{"formula": "rhombohedral ordered Cd0.6Hg0.4S0.8Se0.2", "sg": "No. 160", "case": "Hg-site In (In_Hg) (next to 4 S), dopant: In, 25%", "xc": "GGA-PBE", "remark": "doubtful", "unit-cell edge length c [Å]": 51.95}
{"formula": "rhombohedral GeSb2Se2Te2", "sg": "No. 160", "case": "Sb-site Cd (Cd_Sb) (next to 6 Se), on 1 of 8 sublattice sites", "xc": "rev-vdW-DF2", "remark": "doubtful", "unit-cell edge length c [Å]": 40.07}
{"formula": "monoclinic NaOH", "sg": "P21/m", "case": "Sr substituting for Na, 1 in 16", "xc": "r²SCAN", "remark": "doubtful", "unit-cell edge length c [Å]": 6.101, "ΔV/V (per-atom volumes) [%]": 9.988}
{"formula": "chalcopyrite CdSnSb2", "case": "Sn-site In (In_Sn), 25% In-doped, under +0.75% (001) epitaxial strain", "xc": "GGA-PBEsol", "remark": "doubtful", "unit-cell edge length c [Å]": 12.81}
{"formula": "tetragonal tungsten trioxide", "sg": "No. 129", "case": "(001) biaxial strain, ε∥ = -0.8%", "xc": "LDA", "remark": "doubtful", "unit-cell edge length c [Å]": 3.903, "measured": "unstrained WO3 (P4/nmm): a = 5.303, c = 3.935 Å (diffraction)"}
{"formula": "Ni4SnSi3", "sg": "Pmm2", "xc": "r²SCAN", "unit-cell edge length c [Å]": 4.852, "crystallographic density Dx [g/cm^3]": 7.157, "mean nearest-neighbor separation [Å]": 2.360, "average distance between Sn and its 10 nearest neighbours [Å]": 2.678}
{"formula": "trigonal YbMg2SbBi", "sg": "No. 156", "xc": "GGA-PBE", "remark": "doubtful", "unit-cell edge length c [Å]": 7.591}
{"formula": "tetragonal Si3C", "sg": "No. 115", "case": "Si-site Co (Co_Si) (next to 2 C), on 1 of 24 sublattice sites", "xc": "GGA-PBE", "unit-cell edge length c [Å]": 5.173, "doped-site bond distance d_avg, averaged over the 2 nearest neighbours [Å]": 2.034, "ΔV/V (per-atom volumes) [%]": -3.235}
{"formula": "trigonal Mg3CdZn2O6", "sg": "No. 156", "case": "O-site N (N_O) (next to 3 Cd and 1 Mg), dopant: N, 16.7%", "xc": "LDA", "remark": "doubtful", "unit-cell edge length c [Å]": 15.96}
{"formula": "hexagonal MnPdGe", "sg": "No. 189", "xc": "LDA", "remark": "doubtful", "unit-cell edge length c [Å]": 2.959, "measured": "a = 6.639, c = 3.577 Å (diffraction)"}
{"formula": "rhombohedral lithium hexafluoroaurate", "sg": "No. 148", "case": "Au-site Ag (Ag_Au), on 1 of 4 sublattice sites", "xc": "r²SCAN", "unit-cell edge length c [Å]": 13.62, "doped-site bond distance d_avg, averaged over the 6 nearest neighbours [Å]": 1.896, "ΔV/V (per-atom volumes) [%]": -0.420}
{"formula": "hexagonal NbMoSe4", "sg": "No. 187", "case": "Se-site As (As_Se) (next to 3 Nb), dopant: As, 25%", "xc": "PBE+D3(BJ)", "remark": "doubtful", "unit-cell edge length c [Å]": 12.26}
{"formula": "tetragonal In4NSb3", "sg": "No. 115", "case": "In-site Cd (Cd_In) (next to 2 N), dopant: Cd, 12.5%", "xc": "GGA-PBEsol", "unit-cell edge length c [Å]": 12.37, "doped-site bond distance d_avg, averaged over the 2 nearest neighbours [Å]": 2.460, "ΔV/V (per-atom volumes) [%]": -0.611}
{"formula": "MgZnO2", "sg": "R-3m", "case": "Al substituting for Zn, 1 in 8", "xc": "r²SCAN", "remark": "doubtful: two programs disagree under PBEsol", "unit-cell edge length c [Å]": 29.42}
{"formula": "CsAuO", "sg": "I4/mmm", "case": "F substituting for O, 25% F", "xc": "r²SCAN", "unit-cell edge length c [Å]": 6.139, "doped-site bond distance d_avg, averaged over the 2 nearest neighbours [Å]": 2.755, "ΔV/V (per-atom volumes) [%]": 3.520}
{"formula": "tetragonal SrCu2O2", "sg": "No. 141", "case": "Cu-site Co (Co_Cu), dopant: Co, 25%", "xc": "GGA-PBEsol", "unit-cell edge length c [Å]": 9.733, "doped-site bond distance d_avg, averaged over the 2 nearest neighbours [Å]": 1.780, "ΔV/V (per-atom volumes) [%]": 0.477}